Simulation summary

DFT-PBEsol predicts that a Sn dopant on a P site in Li₂GaPTe [P4/mmm, #123] (1/5 substitution) has an a of 3.621 Å, a lattice constant c of 7.873 Å, an average distance from the dopant site to its 6 nearest neighbors of 2.697 Å and a change in average atomic volume of 5.335 %.
DFT (LDA) gives TiNbRu4Al2 [P4/mmm] an a of 4.269 Å and a lattice constant c of 6.039 Å.
PBE+D3(BJ) predicts that an I dopant on a Se site (site 2 of 3) in In₃GaSe₃S [P3m1, #156] (1/12 substitution) has an a of 3.950 Å, a lattice constant c of 16.45 Å, an average distance from the dopant site to its 3 nearest neighbors of 2.987 Å and a change in average atomic volume of 1.706 %.
DFT-r2SCAN predicts that B₃SbAs₂ [Imm2, #44] has an a of 3.494 Å, a lattice constant b of 10.48 Å, a lattice constant c of 4.949 Å, a theoretical density of 5.571 g/cm³, a ⟨d_NN⟩ of 2.099 Å and a closest atom–atom distance of 2.072 Å.
DFT-PBEsol gives Pb substituting for Bi in BiNbO4 [Pnna] (1 in 8) an a of 5.703 Å, a lattice constant b of 11.62 Å, a lattice constant c of 5.000 Å, an average distance from the dopant site to its 4 nearest neighbors of 2.292 Å and a change in average atomic volume of 0.011 %.
r²SCAN+D3(BJ) gives a Nb dopant on a Ta site in TaWS₄ [P6̄m2, #187] (1/4 substitution) an a of 3.247 Å, a lattice constant c of 12.28 Å, an average distance from the dopant site to its 6 nearest neighbors of 2.453 Å and a change in average atomic volume of -0.042 %.
DFT-PBEsol predicts that Li₄Ag₂PbBi [R3m, #160] has an a of 4.711 Å, a lattice constant c of 23.21 Å, a theoretical density of 7.366 g/cm³, a ⟨d_NN⟩ of 2.862 Å and a closest atom–atom distance of 2.842 Å.
DFT-PBEsol gives Li₂Cr₃TeO₈ [R3̄m, #166] an a of 5.872 Å and a lattice constant c of 15.16 Å.
PBE+D3(BJ) gives ReMoS2Se2 [C2/m] an a of 25.41 Å, a lattice constant b of 3.167 Å, a lattice constant c of 5.519 Å, a theoretical density of 7.723 g/cm³, a ⟨d_NN⟩ of 2.426 Å and a β (conventional cell) of 102.4 °.
PBE+D3(BJ) predicts that CaCl2 [P-3m1] has an a of 4.078 Å, a lattice constant c of 5.733 Å, a theoretical density of 2.232 g/cm³, a ⟨d_NN⟩ of 2.741 Å and an average nearest-neighbor distance around Ca (CN = 6) of 2.741 Å. As measured, CaCl2 (hydrophilite, Pnnm) has a density of 2.15 g/cm³.
DFT-PBEsol gives ThFe₂CSi [Cmcm, #63] an a of 3.867 Å, a lattice constant b of 10.57 Å, a lattice constant c of 6.693 Å, a theoretical density of 9.319 g/cm³, a ⟨d_NN⟩ of 2.073 Å and a closest atom–atom distance of 1.779 Å. In the lab, ThFe2CSi (Cmcm) shows a = 3.863 Å (X-ray diffraction, on the paper's own axes).
PBE+D3(BJ) predicts that W₄S₇Se [P3m1, #156] has an a of 3.168 Å and a lattice constant c of 24.41 Å.
PBE+D3(BJ) gives As substituting for Se (site 4 of 7) in In7GaTeSe7 [P3m1] (1 in 28) an a of 4.056 Å, a lattice constant c of 32.88 Å, an average distance from the dopant site to its 3 nearest neighbors of 2.604 Å and a change in average atomic volume of -0.330 %.
DFT-PBEsol predicts that Re₂MoO₉ [Cmmm, #65] has an a of 7.343 Å, a lattice constant b of 12.78 Å and a lattice constant c of 3.773 Å.
DFT-r2SCAN predicts that InAlPAs [R3m] has an a of 4.091 Å and a lattice constant c of 40.22 Å.
DFT-PBE gives K₂TaNbO₆ [P4mm, #99] an a of 4.011 Å and a lattice constant c of 8.220 Å.